First-principles data

crystal & symmetry & case & theory & average volume per atom [Å^3/atom] & measured \\
\hline
intermetallic TaW2Re4 & I4mm & - & GGA-PBEsol & 15.4 & - \\
intermetallic Rb3KHg2Pb2 & Pm & - & PET-OMAD-S (machine-learned potential) & 40.6 & - \\
C6HF5O & Cc & -1% strain applied along the [100] axis & r²SCAN+D3(BJ) & 11.0 & unstrained C6HF5O (Cc): volume = 12.02 Å³/atom (292 K, diffraction) \\
In2AlGa2P4As & Cm & -1.2% uniaxial strain along [100] & r²SCAN & 22.6 & - \\
intermetallic Ca2SmIr & Cmcm & - & HSE & 31.3 & - \\
Ir2CoPdSi2 & P3m1 & - & PET-OMat-S (machine-learned potential) & 13.4 & - \\
intermetallic Ta5Pd2 & I4/mmm & +3.6% strain applied along the [100] axis & r²SCAN & 17.3 & - \\
LiBa2AgP2 & P-6m2 & - & AM05 & 25.0 & - \\